Simulation summary

[GGA-PBE] Al2FeNi2Zn [Pm, monoclinic], +1% strain applied along the [001] axis: net magnetic moment = 0.1 μB/atom
[r²SCAN] BiFe2O6Ru [R3, rhombohedral]: net magnetic moment = 0.1 μB/atom
[r²SCAN] Li2NiO4Zr [C2/m, monoclinic], -2.4% strain applied along the [010] axis: net magnetic moment = 0.2 μB/atom
[PBE+U] B3CoLi3O7 [P-1, triclinic]: net magnetic moment = 0.0 μB/atom
[GGA-PBE] CrGe3La [P6_3/mmc, hexagonal], antiferromagnetic order between adjacent (0001) planes: net magnetic moment = 0.0 μB/atom; vs experiment: CrGe3La (hexagonal, P63/mmc): saturation moment per atom = 0.24 μB (magnetization)
[DFT-LDA] Co9MnPt2 [P-3m1, trigonal]: net magnetic moment = 1.3 μB/atom
[TPSS] Pb2HfRuO6 [C2/m]: net magnetic moment = 0.2 μB/atom
[GGA-PBE] Al6Mn6Zr [Immm, orthorhombic]: net magnetic moment = 0.0 μB/atom